CsCrS$_{2}$ (R-3m); r²SCAN; cell volume per atom 23 Å³/atom
ordered Si$_{0.625}$Ge$_{0.375}$ (P1); PET-OMAD-S (machine-learned potential); cell volume per atom 19 Å³/atom
ordered Sn$_{0.25}$Ge$_{0.5}$Si$_{0.25}$O$_{2}$ (P2); PBE0@PBE; calculated band gap 4.8 eV
In2B4N3P3 (Cm); PBEsol; formation energy from the elements -0.1 eV/atom
Ga$_{5}$AlAs$_{6}$ (C222); MACE-MPA-0+D3(BJ) (machine-learned potential); cell volume per atom 23 Å³/atom
rock-salt PbSe (110), 15.4 Å film; PBEsol (remark: doubtful: it includes the strain energy of another functional's geometry); specific surface energy 0.5 J m-2
ordered SrSe$_{0.75}$S$_{0.25}$ (Pm-3m); PBE; compression modulus 43 GPa
Nb$_{2}$SbO$_{7}$F (Amm2); LDA (remark: doubtful); reciprocal of the direction-averaged inverse hole effective mass 1.739 m0
YScIn$_{2}$N$_{4}$ (P2/m); LDA; formation energy from the elements -1.1 eV/atom
zinc-blende InP (110) (F-43m), 6.3 Å film; HSE06@PBE; EA 4.3 eV; vs observed: electron affinity = 4.4 eV ((110) face, derived from the photoelectric threshold)
A-type Y$_{2}$O$_{3}$ (0001), 17.3 Å film; PBEsol; specific surface energy 0.9 J m-2; vs observed: Y2O3 (cubic, Ia-3): mean surface energy = 1.66 J/m² (surface enthalpy)
zinc-blende BP (110) (F-43m), 16.0 Å film; r²SCAN+D3(BJ) (remark: doubtful: it includes the strain energy of another functional's geometry); specific surface energy 2.4 J m-2
CdGa$_{2}$SnO$_{6}$ (P-3m1), neutral O vacancy defect (next to 3 Sn), 30-atom cell, from the pure elements; PBE (remark: doubtful: it includes the strain energy of another functional's geometry); defect formation energy 3.2 eV
In2GaP3 (P3m1), (11-20) surface, 4.1 Å film; PBEsol; specific surface energy 0.6 J m-2
beta-InSe, In-site Ge, 1 in 16; PBE+D3 (remark: doubtful: the moment doesn't fit the electron count, so bands are partly filled on this k-mesh); net μ$_{spin}$ per cell 0.767 Bohr magnetons; maximum site-projected spin moment 0.153 Bohr magnetons
RuNiGe$_{2}$ (P4/mmm); PBEsol (remark: without LO-TO splitting); maximum zone-center phonon frequency (no LO-TO splitting) 258 1/cm
NaSi2 (P4132); HSE06; calculated band gap 0.0 eV
zinc-blende GaAs (110), 12.1 Å film; LAK; EA 3.8 eV; vs observed: electron affinity = 4.07 eV (single crystal, (110) face, photoelectric threshold minus gap)
TiNiAl$_{4}$ (010) (Amm2), 5.9 Å film; LDA; work function Φ 4.2 eV
GeCr2SiSe6, sheet; LDA (remark: doubtful); EA 4.9 eV
K2PtCl4 (P4/mmm); PBEsol; calculated width of the largest electronic gap close to E$_{F}$ 1.854 eV; calculated E$_{LUMO}$ − E$_{HOMO}$ 1.854 eV
ordered WTe$_{0.25}$Se$_{1.75}$, 2D form; PBE (remark: doubtful); EA 3.3 eV
bulk Janus 3R-MoSSe, 2D form, 2 layers; HSE03; calculated band gap 1.3 eV; vs observed: MoSSe (P3m1): optical gap = 1.68 eV (film, 1 layer, photoluminescence)
Sb$_{2}$Te$_{3}$ (Pnma), 2D form, 1 layer; PBEsol+D3; ionisation energy 4.7 eV